With r²SCAN+rVV10, we obtain for PtI3Cl (P-1, #2) a volume per atom of 31.9 Å^3/atom.
With r²SCAN+D4, we obtain for mercury(II) bromide iodide (Cm, #8) a volume per atom of 37.3 Å^3/atom.
With r²SCAN, we obtain for Ba3PBr3 (Cmmm, #65) a volume per atom of 40.9 Å^3/atom.
With HSEsol, we obtain for Rb2TiSe3 (Cmcm, #63) a volume per atom of 31.3 Å^3/atom.
With r²SCAN, we obtain for CsAsTeO6 (P312, #149) a volume per atom of 16.8 Å^3/atom.
With HSEsol, we obtain for Cs2HgPdBr6 (I4/mmm, #139) a volume per atom of 33.9 Å^3/atom.
With r²SCAN, we obtain for Mn3Co3Sb2 (R-3m, #166) a volume per atom of 15.5 Å^3/atom.
Calculations on CsAuCl3 (I-42m, #121) (NM calculation) with r²SCAN+rVV10 yield a volume per atom of 36.3 Å^3/atom. Experiment gives CsAuCl3 (Fm-3m) a volume of 28.61 Å³/atom (diffraction).